Computed values

Sn2GeSi5 in Cm, +2.4% uniaxial strain along [001]
functional: GFN1-xTB (tight binding)
V/N: 25 A^3/atom

wurtzite ZnSe, (0001) plane strained biaxially by +2%
functional: DFT-PBEsol
remark: doubtful
average high-frequency dielectric constant: 7.355
long-wavelength index of refraction (isotropic average): 2.712
expt.: unstrained ZnSe (F-43m): refractive index = 2.43 (IR window material); unstrained ZnSe (cubic, F-43m): electronic permittivity = 5.9

cubic perovskite SrFeO3 in Pm-3m
functional: PET-OMat-S (machine-learned potential)
Hill-averaged shear modulus GH: 84.80 GPa
VRH Young's modulus: 208.3 GPa
elastic modulus C11: 235.4 GPa
elastic modulus C12: 73.92 GPa
elastic modulus C44: 87.63 GPa
νH: 0.228

Ti3HfO8 in I-42m
functional: DFT-PBEsol
remark: without LO-TO splitting
highest Γ-point phonon frequency: 789 cm-1

WMoS4, nanosheet, uniaxial strain of +4.5% in the sheet plane, transverse to the shortest primitive vector
functional: PET-OMAD-S+D3(BJ) (machine-learned potential)
strain-induced change in total energy: 21.20 meV per atom
uniaxial stress (tension positive): 5.388 N/m

B2 CoFe in Pm-3m
functional: PBE+rVV10L
magnetic moment: 2.3 μB/atom
expt.: saturation moment per atom = 2.42 μB (magnetization)

YZn3PAs2 in P-6m2
functional: DFT (LDA)
V/N: 25 A^3/atom

In6P5As in Cm
functional: DFT-PBEsol
length of lattice vector a: 7.229 Å
unit-cell edge length b: 12.52 Å
cell length c: 7.229 Å
density: 4.945 g/cm³
mean NN distance: 2.547 Å
interaxial angle β in the conventional cell: 109.5 deg

Ni6PtIrSi8 in Pm
functional: MACE-MPA-0 (machine-learned potential)
wavenumber of the lowest-lying optical phonon at the Brillouin zone centre (negative if imaginary): 70.42 cm-1

Mg4GeBr4 in P-43m
functional: PET-OMat-S (machine-learned potential)
wavenumber of the lowest-lying optical phonon at the Brillouin zone centre (negative if imaginary): -73.09 cm-1

NbTaVC3 in P3m1
functional: WC
DOS within ~0.4 eV of EF: 0.443 states/eV per atom

Co2CeGeSi in I4mm
functional: MACE-MPA-0 (machine-learned potential)
remark: without LO-TO splitting
highest Γ-point phonon frequency: 339 cm-1

Heusler GaMnCo2, ε_[110] = -1.5%, uniaxial
functional: MACE-MPA-0 (machine-learned potential)
V/N: 12 A^3/atom

SiGe in Imm2
functional: GFN1-xTB (tight binding)
Hill-averaged shear modulus GH: 38.78 GPa
VRH Young's modulus: 99.54 GPa
νH: 0.283
Vickers hardness HV from an empirical formula: 5.856 GPa
longitudinal wave velocity of the polycrystalline aggregate: 5.959 km/s
polycrystalline transverse sound velocity: 3.277 km/s

AlGa3As4 in Pm, ε_biax = +2% in the (001) plane, all other strains zero
functional: PET-OMAD-S (machine-learned potential)
strain-induced change in total energy: 8.976 meV per atom
⟨σ∥⟩ (tension positive): 2.975 GPa

V2Ti4CN in P-3m1
functional: DFT-r2SCAN
DOS within ~0.2 eV of EF: 1.050 states/eV per atom